Benchmark for SrFe12O19 (P63/mmc)

Density. Calculations give 5.07 g/cm³ with r²SCAN+U and 5.16 g/cm³ with r²SCANh. Experiment gives 5.11 g/cm³ (M-type hexagonal ferrite, single crystal, flame-fusion crystal, SrO:Fe2O3 1:5.8, 4% Fe2+), 5.1 g/cm³ (magnetoplumbite, 298 K) and 5.14 g/cm³ (magnetoplumbite, 298 K, theoretical (X-ray) density).

Curie temperature. Calculations give 752 K with r2SCAN. Measurements give 462 °C, or 735 K (magnetoplumbite (M-type)), 750 K (M-type hexaferrite) and 480 °C, or 753 K.

Lattice constant a. Calculations give 5.901 Å with r²SCAN+U, 5.957 Å with PBE+U, 5.921 Å with B3LYP, 5.879 Å with HSE06, 5.845 Å with r²SCAN+rVV10, 5.469 Å with LDA, 5.717 Å with rVV10, 5.574 Å with PBEsol, 5.781 Å with PBE, 5.832 Å with HSEsol, 5.861 Å with r²SCAN0, 5.865 Å with r²SCANh, 5.86 Å with r2SCAN and 5.879 Å with PBE0. Measurements give 5.876 Å (magnetoplumbite), 5.86 Å (magnetoplumbite, 298 K), 5.89 Å (M-type hexagonal ferrite, 298 K) and 5.884 Å (magnetoplumbite).

Lattice constant c. Calculations give 23.04 Å with r²SCAN+U, 22.9 Å with r²SCAN0, 21.88 Å with PBEsol, 23.03 Å with HSE06, 22.73 Å with r2SCAN, 23.27 Å with B3LYP, 22.46 Å with rVV10, 23.31 Å with PBE+U, 22.95 Å with r²SCANh, 21.85 Å with LDA, 23.2 Å with LAK, 22.79 Å with HSEsol, 22.83 Å with PBE and 23.02 Å with PBE0. Experiment gives 23.1 Å (magnetoplumbite).

Net moment. Calculations give 0.625 μB/atom with r²SCAN+D4, 0.625 μB/atom with r²SCAN+U, 0.625 μB/atom with PBE0, 0.625 μB/atom with r²SCAN0, 0.019 μB/atom with LDA, 0.625 μB/atom with r²SCAN+rVV10, 0.562 μB/atom with PBEsol, 0.625 μB/atom with B3LYP, 0.625 μB/atom with revPBE, 0.625 μB/atom with HSE06, 0.625 μB/atom with RPBE, 0.625 μB/atom with r2SCAN, 0.625 μB/atom with HSEsol and 0.625 μB/atom with r²SCANh. Experiment gives 0.625 μB (saturation moment per atom, 0 K, derived from saturation polarization).

Young's modulus. Calculations give 198 GPa with r²SCAN+U. Experiment gives 180 GPa (ceramic, 296 K).